Computed values

Calculations on PtSn5Se4 (space group I4/mmm) with r²SCAN+rVV10 yield a Pt 5d orbital occupancy per atom of 9.1, an occupied Pt 5d band center relative to the Fermi level of -3.16 eV, a Sn 5s orbital occupancy per atom of 1.8, an occupied Sn 5s band center relative to the Fermi level of -6.48 eV, a Sn 5p orbital occupancy per atom of 1.9 and a Se 4p orbital occupancy per atom of 4.5.
Calculations on monoclinic intermetallic LaPtAuSn2 (space group P21/m) with DFT (r2SCAN) yield a minimum platinum–tin bond distance d_min of 2.61 angstrom, a minimum gold–tin bond distance d_min of 2.76 angstrom and a minimum lanthanum–gold bond distance d_min of 3.40 angstrom.
Calculations on Na3Sr2TaS6 (space group C2/m) with hybrid DFT (HSE06) yield a calculated energy band gap of 2.53 eV.
With DFT (r2SCAN), we obtain for tetragonal intermetallic MnPd5Zn2 (space group I4/mmm) an ω_p of 3.78 eV, a v_F,rms of 6.51 ×10⁵ m/s, a ρ_0λ product of 25.2 ×10⁻¹⁶ Ω m², a smallest intraband plasma frequency of 3.29 eV, an ω_p,max of 4.01 eV and a ρ × λ (best axis) of 22.6 ×10⁻¹⁶ Ω m².
With DFT (r2SCAN), we obtain for hexagonal intermetallic Sr5Ga2Al3Sn (space group P-6m2) a minimum gallium–aluminum bond distance d_min of 2.68 angstrom, a minimum strontium–gallium bond distance d_min of 3.30 angstrom and a minimum strontium–tin bond distance d_min of 3.33 angstrom.
Calculations on triclinic intermetallic MgAg7In4 (space group P-1) with DFT (r2SCAN) yield a silver 4d density of states at the Fermi energy per eV per silver atom of 0.035, an indium 5s density of states at the Fermi energy per eV per indium atom of 0.072 and an indium 5p density of states at the Fermi energy per eV per indium atom of 0.32.
With DFT (r2SCAN), we obtain for BaMn2P2 (space group I4/mmm) an electron effective mass of 0.34 mₑ.
Calculations on monoclinic Y2Co2GeSiC (space group Cm) with DFT (r2SCAN) yield a C-site V_zz of -2.90 ×10²¹ V/m² and an EFG asymmetry parameter η at the C site of 0.48.
With r²SCAN+rVV10, we obtain for orthorhombic Nb(S2)(P2S6) (space group Cmce) a bulk modulus B_0 of 15 GPa.
Calculations on monoclinic copper iridium oxide (Cu2IrO5) (space group C2/c) with hybrid DFT (HSE06) yield a largest eigenvalue of the hole effective mass tensor of 5.9 mₑ, a density-of-states mass m_d* for holes of 3.7 mₑ and a N_v at room temperature of 1.8e+20 per cm³.
Calculations on Cu2CoB2O6 (space group P21/c) with r²SCAN+U yield a mean atomic volume of 9.9 Å^3/atom. When it is measured, the volume is 9.90 Å³/atom (diffraction).
With DFT (r2SCAN), we obtain for orthorhombic potassium copper hafnium sulfide (KCuHfS3) (space group Cmcm) a K 3p orbital occupancy per atom of 6.0, an occupied K 3p band center relative to the valence band maximum of -14.12 eV, a Cu 3d orbital occupancy per atom of 9.7, an occupied Cu 3d band center relative to the valence band maximum of -2.44 eV, a Hf 5d orbital occupancy per atom of 2.7 and a S 3p orbital occupancy per atom of 4.8.
With hybrid DFT (HSE06), we obtain for tetragonal rubidium manganese vanadium oxide (Rb2MnV2O7) (space group P42/mnm) a calculated energy band gap of 3.77 eV.
Calculations on orthorhombic lanthanum niobium oxide (LaNbO4) (space group Cmc21) with hybrid DFT (HSE06) yield a calculated energy band gap of 4.42 eV. Experiment gives LaNbO4 (monoclinic fergusonite, C2/c) a band gap of 4.35 eV (powder, UV-vis diffuse reflectance).
With DFT (r2SCAN), we obtain for hexagonal intermetallic Y8IrIn3 (space group P63mc) a mean Bader atomic volume of yttrium of 19.5 Å3, a mean Bader atomic volume of iridium of 43.1 Å3 and a mean Bader atomic volume of indium of 45.2 Å3.
Calculations on orthorhombic barium zinc silicide (Ba4Zn2Si21) (space group Ama2) with hybrid DFT (HSE06) yield a calculated energy band gap of 0.00 eV.
Calculations on Tm5Bi3 (space group Pnma) with r²SCAN+rVV10 yield a mean atomic volume of 27.6 Å^3/atom.
With DFT (r2SCAN), we obtain for monoclinic intermetallic Mg8Pd2In (space group C2/m) a ΔH_f of -0.34 eV atom⁻¹.
Calculations on monoclinic NiB2S4O16 (space group C2/c) with r²SCAN+U yield a Ni 3d orbital occupancy per atom of 8.1, an occupied Ni 3d band center relative to the valence band maximum of -2.22 eV, a B 2p orbital occupancy per atom of 1.1, an occupied B 2p band center relative to the valence band maximum of -7.94 eV, a S 3p orbital occupancy per atom of 1.3 and an occupied S 3p band center relative to the valence band maximum of -6.67 eV.
With DFT (r2SCAN), we obtain for orthorhombic intermetallic YPt2Zn (space group Pnma) a CIELAB lightness L* of 78, a color coordinate a* of 0.00, a CIE 1976 b* coordinate of -1 and a colour coordinate C* (CIELAB) of 1.
With DFT (r2SCAN), we obtain for tetragonal intermetallic CrPd9Al2 (space group P4/mmm) a log-log slope of magnetic moment versus volume of 0.74 and an incompressibility K of 176 GPa.
With DFT (r2SCAN), we obtain for monoclinic hafnium manganese gallium carbide (Hf2Mn4Ga3C3) (space group C2/c) a minimum manganese–carbon bond distance d_min of 2.00 angstrom, a minimum hafnium–carbon bond distance d_min of 2.24 angstrom and a Ga–Ga nearest-neighbor distance of 2.61 angstrom.
With DFT (r2SCAN), we obtain for Y11Pd4Zn9 (space group Cmmm) a mean Bader atomic volume of yttrium of 16.9 Å3, a mean Bader atomic volume of palladium of 26.4 Å3 and a mean Bader atomic volume of zinc of 26.1 Å3.
Calculations on hexagonal lanthanum magnesium phosphide (LaMg3P3) (space group P63/mmc) with r²SCAN + SOC yield a valence-band spin-splitting energy of 0.00 meV, a valence-band linear Rashba/Dresselhaus spin-splitting coefficient of 0.00 eV Å, a conduction band spin-splitting energy of 0.00 meV and a spin-splitting coefficient α_CB of 0.00 eV Å.
With DFT (r2SCAN), we obtain for orthorhombic chromium rhodium arsenide (CrRhAs2) (space group Pmn21) (remark: metallic, and in good metals electrons carry most of the heat) a Pugh's ratio B/G of 1.99, a longitudinal speed of sound of 5.22 km/s, a transverse elastic wave velocity v_t of 2.86 km/s, a mean acoustic wave velocity of 3.19 km/s, a T_Debye of 379 K and a theoretical minimum κ_L of 0.97 W/m-K.
Calculations on Mo2O3(PO4)2 (space group P21/m) with DFT (r2SCAN) yield a Mo 4d orbital occupancy per atom of 3.4, an occupied Mo 4d band center relative to the valence band maximum of -4.36 eV, a P 3p orbital occupancy per atom of 1.0, an occupied P 3p band center relative to the valence band maximum of -5.27 eV, an O 2p orbital occupancy per atom of 4.8 and an occupied O 2p band center relative to the valence band maximum of -2.86 eV.
With DFT (r2SCAN), we obtain for Ca4Ag2Sn (space group R-3m) a C11 of 57.3 GPa, a C12 of 26.8 GPa, a C13 of 16.5 GPa, a C33 of 53.6 GPa, a C44 of 23.3 GPa and a C14 of 1.1 GPa.
With r²SCAN+rVV10, we obtain for monoclinic Rb2Sb4S7 (space group P21/c) a bulk modulus B_0 of 22 GPa.
With r²SCAN+rVV10, we obtain for triclinic C32H30Ag2N4O8 (space group P-1) a C11 of 30.5 GPa, a C12 of 8.7 GPa, a C13 of 19.4 GPa, a C22 of 28.3 GPa, a C23 of 13.3 GPa and a C33 of 162 GPa.
With r²SCAN+rVV10, we obtain for orthorhombic CsPbBr2Cl (space group Cmcm) an energy spacing of the two uppermost valence bands of 0.27 eV.
With r²SCAN+U, we obtain for monoclinic copper chromium iridium oxide (CuCrIrO6) (space group Cc) a ΔH_f of -1.13 eV atom⁻¹.
Calculations on orthorhombic strontium palladium rhodium nitride (Sr2PdRhN2) (space group Pmmm) with DFT (r2SCAN) yield an ω_p of 4.73 eV, a v_F,rms of 6.62 ×10⁵ m/s, a ρ_0λ product of 15.0 ×10⁻¹⁶ Ω m², a smallest intraband plasma frequency of 1.30 eV, an ω_p,max of 6.11 eV and a ρ × λ (best axis) of 10.1 ×10⁻¹⁶ Ω m².